Computed values

According to EAM (force field), Ti2Ni3Cu3 (R32) has a Hill-averaged shear modulus G_H of 18.74 GPa, a Young's modulus (Voigt–Reuss–Hill average) of 53.10 GPa, an elastic stiffness c11 of 133.4 GPa, an elastic stiffness c12 of 99.62 GPa, an elastic stiffness c13 of 80.76 GPa and an elastic stiffness c33 of 167.5 GPa.
At the DFT-PBEsol level, NbPbSrNaO6 (No. 216) shows a ΔE_f of -2.16 eV/atom.
At the HSE06+D3 level, AgAlP2SeS5 (P1) shows a CBM effective mass of 0.36 m_e.
At the MACE-MPA-0 (machine-learned potential) level, Pb4As2O (I4mm) shows an atomic volume of 26.6 Å³/atom.
According to DFT-PBEsol, Cs2PF6 (Fm-3m) has a v_L (polycrystal) of 2.578 km/s, a transverse elastic wave velocity in the polycrystal of 1.262 km/s and a Debye characteristic temperature from elastic data of 155.7 K.
At the DFT-r2SCAN level, BiLi (No. 166) shows a ΔE_f of -0.37 eV/atom.
According to DFT-r2SCAN, Sr2GeTe4 (No. 11) has a ΔE_f of -1.12 eV/atom.
According to PET-MAD-S 1.6 (machine-learned potential), Pb2CdSnS4 (Cmmm) has an atomic volume of 24.7 Å³/atom.
At the WC level, AlB2-type HfB2 (No. 191) (uniaxially strained by +1% along [0001]) shows a near-Fermi-level density of states (DOS, window half-width ≈ 0.2 eV) of 0.102 states/eV per atom.
At the BEEF-vdW level, Mg2LaSi2 (No. 164) shows a near-Fermi-level density of states (DOS, window half-width ≈ 0.2 eV) of 0.627 states/eV per atom, a Hill-averaged shear modulus G_H of 28.21 GPa, a Young's modulus (Voigt–Reuss–Hill average) of 72.50 GPa, an elastic stiffness c11 of 95.18 GPa, an elastic stiffness c12 of 38.24 GPa and an elastic stiffness c13 of 39.28 GPa.
At the DFT-r2SCAN level, ordered Sc2Te0.5Se2.5 (No. 5) (uniaxially strained by +2.4% along [100]) shows a calculated band gap E_g of 1.20 eV.
At the DFT-HSE06 level, hexagonal Pd2Si ((10-10) in-plane biaxial strain of -1%) shows a near-Fermi-level density of states (DOS, window half-width ≈ 0.2 eV) of 0.162 states/eV per atom, an E(ε) − E(0) of 1.611 meV atom⁻¹ and an average in-plane normal stress (+ tensile, − compressive) of -1.935 GPa.
At the rVV10 level, FeCo4Pd (P6/mmm) shows a ΔE_f of 0.08 eV/atom.
According to MACE-MPA-0 (machine-learned potential), ordered In0.6Ga0.4As0.6Sb0.4 (No. 44) has a lowest ω_opt(Γ) (< 0 if imaginary) of 37.03 1/cm.
At the DFT-PBEsol level, Nb2SeS (Pmm2) (Pmm2 order with 50% unlike pairs) shows a near-Fermi-level density of states (DOS, window half-width ≈ 0.4 eV) of 0.593 states/eV per atom and a ΔE relative to the Pmm2 ordered structure (25% unlike pairs) of -27.74 meV atom⁻¹.
According to r2SCAN+rVV10, C6H8Cl2N2Pd (P2/c) has a hole effective mass m_h* harmonically averaged over directions of 1.122 m_e.
At the GW (G₀W₀@r2SCAN) level, rock-salt YN (-1.5% (111) biaxial strain, out-of-plane dimension fixed) shows a calculated band gap E_g of 0.71 eV. Experiment gives unstrained YN (Fm-3m) a band gap of 1.5 eV.
At the DFT-HSE06 level, LiGe2P3 (No. 9) (remark: doubtful: it includes the strain energy of another functional's geometry) shows an energy difference ΔE with respect to the Imm2 ordered configuration of -2.634 meV atom⁻¹.
According to rVV10, FeNbF6 (Fm-3m) (remark: without LO-TO splitting) has a highest Γ-point phonon frequency of 538 1/cm.
At the v2-sregTM level, Th4N2Sb2SO (C222) shows a threshold energy for strong absorption (10 per micrometer) of 1.027 eV, a reflectance (589 nm) of 39.34 %, a refractive index at 589 nm of 3.976, an imaginary part of the refractive index at 589 nm of 1.207, a refractive index at 193 nm of 1.553 and an imaginary part of the refractive index at 193 nm of 1.717.
According to DFT-r2SCAN, La2Ti2O7 (C2/m) has an atomic volume of 16.5 Å³/atom. Experiment gives La2Ti2O7 (P21) a volume of 12.65 Å³/atom (diffraction).
At the DFT-HSE06 level, Cu3Pt2Co (No. 47) shows a bulk modulus K of 166 GPa.
According to DFT-r2SCAN, ZnLiSr2Ba2 (No. 38) (fixed Ba2Ca2LiZn cell) has an average distance from each atom to its closest neighbor of 3.298 Å and a mean distance between the strontium site and the 6 closest atoms of 3.375 Å.
According to DFT-PBEsol, NiMnCo5Fe7 (No. 99) has a calculated band gap E_g of 0.00 eV.